First-principles data

Ga4SnS7 (Pc)
functional: optB86b-vdW
ΔEf: -0.7 eV/atom

GdC2 (#139)
functional: PBE0
ΔEf: -0.2 eV/atom
expt.: formation enthalpy -101.2 kJ/mol (298 K, solid-state galvanic cell)

β-NaFeO2-type LiGaSe2
functional: r2SCAN+D3
lattice parameter a: 6.830 Å
lattice constant b: 8.206 Å
c: 6.542 Å
expt.: a = 6.832, b = 8.237, c = 6.535 Å (diffraction, on the paper's own axes)

KB6 (#221)
functional: DFT (LDA)
ΔEf: 0.0 eV/atom

LiH (#225)
functional: RPBE
atomic volume: 8 Å^3/atom
expt.: volume 8.16 Å³/atom (diffraction)

layered LiVO2 (R-3m)
functional: optB88-vdW
lattice parameter a: 2.858 Å
c: 14.771 Å
expt.: a = 2.84, c = 14.7 Å (α-NaFeO2 type)

TeI4 (#141)
functional: r2SCAN+rVV10
ΔEf: -0.1 eV/atom
expt.: TeI4 (phase not stated): formation enthalpy -42.16 kJ/mol (298.15 K, e.m.f.)

alpha-GaTe
functional: r2SCAN+rVV10
speed of sound for longitudinal waves: 2.85 km s⁻¹
shear-wave speed: 1.66 km s⁻¹
TD: 166 K
expt.: Debye temperature 158 K (monoclinic)